DFT results

formula, symmetry, system, method, remark, result, experiment
BiInSe3, -, two-dimensional structure, DFT-LDA, -, lowest zone-center optical phonon frequency (negative if imaginary) 36.46 cm-1, -
Na4AuTl3, P-4m2, -, DFT (PBE), -, density 7.197 g cm⁻³; average nearest-neighbor distance 3.188 Å; lattice constant a 5.099 Å; cell parameter along the c axis 8.004 Å; average Au-site bond length (8 nearest neighbors) 3.150 Å, -
RhNiAl2, P4/mmm, -1.2% biaxial strain in the (001) plane, DFT (PBEsol), -, strain perpendicular to the (001) plane 1.671 %, -
Ir3ReRu4, P3m1, -3% biaxial (11-20) strain at constant perpendicular cell length, MACE-MPA-0 (machine-learned potential), -, E_strained − E_unstrained 77.98 meV per atom; mean in-plane stress σ_∥ (positive = tensile) -32.29 GPa, -
Ge5Si2Sn, R3m, under biaxial strain of -0.75% in the (0001) plane, DFT-LDA, -, average DOS within approximately ±0.2 eV of the Fermi level 0.049 states/eV per atom; E_strained − E_unstrained 1.393 meV per atom; mean in-plane stress σ_∥ (positive = tensile) -1.279 GPa, -
Pb5SSe4, I4/mmm, under biaxial strain of -1.5% in the (110) plane, DFT (PBEsol), -, E_strained − E_unstrained 6.396 meV per atom; mean in-plane stress σ_∥ (positive = tensile) -2.498 GPa, -
SSeZn2, P3m1, under biaxial strain of +4.5% in the (0001) plane, DFT (PBEsol), without LO-TO splitting, highest optical phonon frequency at Γ 319 cm-1, -
PbIrAs2, R3m, at 4 GPa, DFT (PBEsol), -, cell volume per atom 23.9 Å^3/atom, -
LiS2Sc, R-3m, under biaxial strain of -2% in the (0001) plane, r2SCAN meta-GGA, without LO-TO splitting, highest optical phonon frequency at Γ 386 cm-1, -
STO, R3m, -, PET-OMAD-S (machine-learned potential), doubtful: the cell is unstable against strain in DFT, bulk modulus B 144 GPa, "SrTiO3 (cubic perovskite, Pm-3m): bulk modulus 174 GPa (adiabatic)"
FH4N, P6_3mc, +6.75% shear deformation between [1-100] and [0001], HSE06@PBE, -, calculated band gap E_g 7.97 eV, -
niobium metal, Fm-3m, -, DFT-LDA, -, cell volume per atom 17.6 Å^3/atom, Nb (Im-3m): volume 18.07 Å³/atom (diffraction)